Calculations on Li5HF4 (space group R-3m) (+3% biaxial strain in the (0001) plane) with RS-DDH yield a calculated Eg (direct) of 9.213 eV. Calculations on bismuth oxyfluoride (BiOF) (space group P3m1, no. 156) with r²SCAN+D3(BJ) yield a calculated Eg (direct) of 2.932 eV. Experiment gives BiOF (P4/nmm) a band gap of 3.64 eV. With PBEsol0, we obtain for ZnHg3Se2Te2 (space group R3m, no. 160) a calculated Eg (direct) of 0.462 eV. Calculations on tantalum pentoxide (Ta2O5) (space group Cmmm, no. 65) (under biaxial strain of +1.6% in the (010) plane) with DD-RSH-CAM yield a calculated Eg (direct) of 4.847 eV. Experiment gives unstrained Ta2O5 (Amm2) a band gap of 4.0 eV (powder, diffuse reflectance). With GW (G₀W₀@r²SCAN), we obtain for ZrSiC2 (space group P3m1) (+1.2% biaxial strain in the (0001) plane) a calculated Eg (direct) of 1.411 eV. With HSE06, we obtain for strontium plumbate (SrPbO3) (space group C2/m, no. 12) a calculated Eg (direct) of 2.560 eV. Experiment gives SrPbO3 (Pnma) a band gap of 1.76 eV (optical). Calculations on chalcopyrite magnesium silicon arsenide with HSE06 yield a calculated Eg (direct) of 1.810 eV. As measured, it has an optical gap of 1.83 eV (at an unstated temperature). Calculations on KTlH2Br4 (space group I422) (on the lattice of KTlH2Cl4) with r²SCAN+SOC yield a calculated Eg (direct) of 3.194 eV. Calculations on PbZr2GeS6Se2 (space group Cm, no. 8) with HISS yield a calculated Eg (direct) of 1.557 eV. Calculations on Zn3HgSTe3 (space group R3m, no. 160) with HSE06 yield a calculated Eg (direct) of 0.529 eV. Calculations on Fe3Ti2P2 (space group R3m, no. 160) with HSE06 yield a calculated Eg (direct) of 1.970 eV. Calculations on Bi6Cd4O13 (space group Amm2, no. 38) (cell parameters taken from Ca4Bi6O13) with HISS yield a calculated Eg (direct) of 3.474 eV.